Compound; Symmetry; System; Functional; Calculated minimum direct energy gap [eV]; observed
ordered Ge0.25Si0.75; #156; -; GGA-PBE; 0.651; -
wurtzite ZnO; P63mc; +0.8% biaxial strain in the (0001) plane; PBE0@PBE; 3.289; unstrained ZnO (wurtzite, P63mc): band gap = 3.2 eV
rocksalt magnesium monoxide; -; at 4.5 GPa; PBE+D2; 5.109; MgO (cubic, Fm-3m) at ambient pressure: band gap = 7.5 eV
ZnKP; #194; -; HSE; 1.685; -
cubic aluminium antimonide; -; -3% uniaxial strain along [110]; GGA-PBEsol; 1.336; unstrained AlSb (F-43m): smallest direct gap = 2.3 eV (300 K)
TiSiC2; #115; -3% biaxial strain in the (110) plane, other dimensions held; HSE; 0.944; -
wurtzite beryllium monoxide; -; -; GW (G0W0@PBEsol); 10.37; band gap = 10.6 eV (wurtzite)
defect chalcopyrite CdGa2Te4; I-4; -; HSE06@PBE; 1.855; -
hexagonal trilithium phosphide; -; +0.5% biaxial strain in the (11-20) plane; GW (G0W0@PBE); 2.958; -
α-aluminium trifluoride; #167; -; HSE; 10.21; band gap = 11.0 eV (approximate value)
layered RhLiO2; -; -0.8% uniaxial strain along [11-20]; r²SCAN; 1.905; -
K3P; Fm-3m; -; GGA-PBEsol; 1.006; -
tetragonal lead(II) titanate; -; at 4 GPa; HSE; 3.057; -
zinc-blende SiGe; F-43m; -1% biaxial strain in the (001) plane; GFN1-xTB (tight binding); 1.839; -
zincblende gallium monophosphide; -; +1% biaxial strain in the (001) plane; GW (G0W0@PBEsol); 2.571; unstrained GaP (sphalerite, F-43m): smallest direct gap = 2.9 eV
YRbS2; #166; +1.6% biaxial strain in the (0001) plane; HSE06@PBE; 4.045; -